At the PBEsol level, epsilon-Ag3Sn (Pmmn) (-2.4% biaxial strain in the (001) plane) (remark: doubtful) shows an energy relative to the unstrained cell of 8.151 meV/atom.
At the PBE level, CoAgP4 (P21/c) shows a volume of 15.2 Å³ per atom.
According to r²SCAN, Cd5S3Se2 (Cm) (+3% biaxial strain in the (001) plane) has a calculated band gap of 1.07 eV.
As measured, AlN (P63mc) has a volume of 10.43 Å³/atom (diffraction). According to MACE-MPA-0+D3(BJ) (machine-learned potential), zinc-blende AlN has a volume of 10.5 Å³ per atom.
According to PBEsol, the Co-Ti compound CoTi (Pm-3m) (remark: doubtful) has a density of states within about 0.2 eV of the Fermi level of 1.046 states/eV per atom, a spin polarisation near the Fermi level of 17.06 % and a largest spin moment on one atom of 0.757 μB.
As measured, Hf3N4 (I-43d) has a volume of 10.75 Å³/atom (diffraction). At the SevenNet-l3i5+D3(BJ) (machine-learned potential) level, Hf3N4 (Fd-3m) shows a volume of 13.1 Å³ per atom.
According to PBEsol, ZrTi7N8 (zirconium titanium nitride) (P2/m) (+1.2% uniaxial strain along [001]) has a lattice constant a of 5.197 Å, a lattice constant b of 2.995 Å, a lattice constant c of 10.10 Å, a density of 5.774 g/cm³, a mean distance to the nearest neighbour of 2.103 Å and a shortest distance from N to its first shell of neighbours of 2.072 Å.
At the PBEsol level, MgSnN2 (magnesium tin nitride) (P3m1) (on the lattice of MgGeN2) shows a mean distance to the nearest neighbour of 1.954 Å and a mean distance from the Sn site to its 4 nearest neighbours of 2.011 Å.
In experiments on unstrained AlSb (zincblende, F-43m), the static permittivity is 11. At the PBE level, wurtzite AlSb (P63mc) (+1.2% biaxial strain in the (0001) plane) (remark: doubtful) shows a static dielectric constant of 13.4.
According to PBEsol, ferroelectric LiTaO3 (R3c) (-1% uniaxial strain along [11-20]) has an energy relative to the unstrained cell of 0.787 meV/atom and a uniaxial stress, positive in tension of -2.026 GPa.
According to r²SCAN, Ir5B4 (iridium boride) (P63/mmc) has a density of states within about 0.4 eV of the Fermi level of 0.370 states/eV per atom.
At the PBE0 level, Sc2YAlO6 (scandium yttrium aluminum oxide) (R3) shows a calculated smallest direct gap of 7.116 eV.
At the r²SCAN level, La2LuInO6 (lanthanum lutetium indium oxide) (R3) shows a formation energy of -3.25 eV per atom.
At the rev-vdW-DF2 level, PbHgSe2 (lead mercury selenide) (P3m1) shows a density of 8.167 g/cm³, a mean distance to the nearest neighbour of 2.796 Å, a lattice constant a of 4.200 Å, a lattice constant c of 15.06 Å and a mean distance from the Hg site to its first shell of neighbours of 2.841 Å.
According to PBEsol, an isolated sheet of TiSe2 (titanium selenide) (on the lattice of TiS2) has a mean distance to the nearest neighbour of 2.514 Å, a height between the outermost atoms of 3.208 Å and a mean distance from the Se site to its 3 nearest neighbours of 2.514 Å.
According to PBE, GaAlP2 (gallium aluminum phosphide) (R3m) (on the lattice of GaAlAs2) has a bulk modulus of 44 GPa.